First-principles data

In the lab, TiMnO3 (R-3) shows a formation enthalpy of -1355.6 kJ/mol, or -2.81 eV/atom (298 K). At the r2SCAN+D4 level, pyrophanite (TiMnO3) (R-3, rhombohedral) shows a ΔE_f of -2.89 eV per atom.
At the revPBE+D3 level, trigonal ZrRb2F6 (P-3m1, trigonal) shows a ΔE_f of -3.38 eV per atom.
At the r2SCANh level, orthorhombic TiBa2Ge2O8 (Cmm2, orthorhombic) shows a ΔE_f of -2.72 eV per atom.
According to r2SCAN+rVV10, Cs2Hg6S7 (P42nm) has a ΔE_f of -0.54 eV per atom.
Experimentally, ZnSO4·7H2O (P212121) has a formation enthalpy of -3077 kJ/mol for ZnSO4(H2O)7, or -1.181 eV/atom (orthorhombic). At the r2SCAN+D4 level, orthorhombic ZnSO4·7H2O (P2_12_12_1, orthorhombic) shows a ΔE_f of -1.20 eV per atom.
At the GGA-PBEsol level, alpha-Mo3Bi2O12 shows a ΔE_f of -1.82 eV per atom.
According to RPBE, orthorhombic W2BiEuO9 (Pnma, orthorhombic) has a ΔE_f of -2.05 eV per atom.
At the MACE-MPA-0 (a learned potential that was trained on PBE), at its own relaxed structure and not DFT's level, L12 Pt3Cr shows a ΔE_f of -0.26 eV per atom.
According to r2SCAN+D4, hexagonal Ni13Nd3B2 (P6/mmm, hexagonal) has a ΔE_f of -0.34 eV per atom.
At the B3LYP level, cubic MnRu2Ge (Fm-3m, cubic) shows a ΔE_f of -0.34 eV per atom.
According to vdW-DF3-opt2, defect chalcopyrite In2ZnTe4 has a ΔE_f of -0.33 eV per atom.
Experiment gives WBi2O6 (Pca21) a formation enthalpy of -1441 kJ/mol (oxide-melt solution calorimetry). At the r2SCAN+D3 level, russellite WBi2O6 shows a ΔE_f of -1.87 eV per atom.